Compound; Symmetry; Case; Theory; Remark; Result; experimental value
Cr2VNb2N5; P-1; ordered P-1 structure; DFT-r2SCAN; -; "volumetric mass density 6.957 g cm⁻³; mean nearest-neighbor separation 2.075 Å; lattice constant a 5.224 Å; b-axis lattice constant 6.047 Å; unit-cell parameter c 6.834 Å"; -
Pb3Cd2S2Te3; Cm; -; PET-OMAD-S (machine-learned potential); -; ΔEf -0.4 eV/atom; -
Lu3O; P63/mcm; -; SevenNet-0 (machine-learned potential); without LO-TO splitting; top zone-centre optical mode 478 cm⁻¹; -
Li2Sn3SiTe6; C2/m; -; PET-OMAD-S (machine-learned potential); -; ΔEf -0.4 eV/atom; -
ScNi2TaO6; R3; -; DFT-r2SCAN; -; "polycrystalline shear modulus in the Voigt-Reuss-Hill approximation 81.87 GPa; E_Hill 215.2 GPa; elastic modulus C11 302.5 GPa; elastic modulus C12 143.6 GPa; elastic modulus C13 140.6 GPa"; -
GaBN2; P-4m2; -1% uniaxial strain along [110]; SCAN; doubtful: the result may have an error that comes from the set-up or the analysis; hole eff. mass (directional harmonic avg.) 0.578 mₑ; -
C2H3As; Cmc21; -; r2SCAN+D3(BJ); -; hole eff. mass (directional harmonic avg.) 1.728 mₑ; -
CoRu2Cu; P4/mmm; -; DFT (LDA); -; magnetization M 0.2 μ_B/atom; -
ZrPd; P4/nmm; -; PET-MAD-S 1.6 (machine-learned potential); -; "polycrystalline shear modulus in the Voigt-Reuss-Hill approximation 36.44 GPa; E_Hill 97.00 GPa; elastic modulus C11 116.7 GPa; elastic modulus C12 87.19 GPa; elastic modulus C13 79.09 GPa; elastic modulus C33 137.9 GPa"; -
ZrSn2; I4_1/amd; -; MS-PBEl; doubtful: it includes the strain energy of another functional's geometry; ΔEf -0.4 eV/atom; -
Ni2In3; P-3m1; -; DFT-HSE06; doubtful: it includes the strain energy of another functional's geometry; ΔEf -0.3 eV/atom; formation enthalpy -103.6 kJ/mol, or -0.2147 eV/atom (298.15 K, experimental value quoted from Schmid)
Zr4C2AsSe; P-6m2; -; PET-MAD-S 1.6 (machine-learned potential); -; V/N 16 Å3/atom; -
CrFe3PtNi; Pm; -; DFT-PBEsol; doubtful; average of the 13 shortest interatomic distances from the Cr site 2.589 Å; -
CaCu2GeS4; I-42m; -; rSCAN; -; V/N 20 Å3/atom; -
AgIn2AsSe2; I-4m2; -; PET-OMat-S (machine-learned potential); -; B0 45 GPa; -
MgHg4S5; P63mc; -; DFT-PBEsol; -; V/N 25 Å3/atom; -
ordered Cd0.25Hg0.25Zn0.5S; Fmm2; -; N12; -; V/N 22 Å3/atom; -
CaSc2O4; Pnma; at 5 GPa; DFT-r2SCAN; -; "longest center-to-vertex distance in the O coordination polyhedron 2.398 Å; ΔV/V0 -2.998 %"; -
Ta2CoZn; P4/mmm; -; DFT-HSE06; -; "elastic modulus C13 138.4 GPa; elastic modulus C33 218.3 GPa; elastic modulus C44 120.1 GPa; νH 0.327; polycrystalline longitudinal sound velocity 4.565 km s⁻¹; transverse wave speed cT in a polycrystalline solid 2.312 km s⁻¹"; -
Rh3VAs4; Pm; -; r2SCAN+SOC; -; magnetization M 0.2 μ_B/atom; -
Zr3NbN; Pm-3m; -; DFT-PBEsol; -; "density of states within about 0.2 eV of the Fermi energy 0.589 states/eV per atom; polycrystalline shear modulus in the Voigt-Reuss-Hill approximation 83.69 GPa; E_Hill 214.3 GPa; elastic modulus C11 258.8 GPa; elastic modulus C12 114.2 GPa; elastic modulus C44 92.26 GPa"; -
InFeGaF6; C2; -; HISS; doubtful; CBM effective mass 0.85 mₑ; -
Ti3N4; Pnma; -; DFT-HSE06; -; computed band gap Eg 0.9 eV; Ti3N4 (phase not stated): optical gap 0.93 eV
PtCoAl; P6_3/mmc; -; MACE-MPA-0 (machine-learned potential); -; elastic-constant Debye temperature TD 354.9 K; -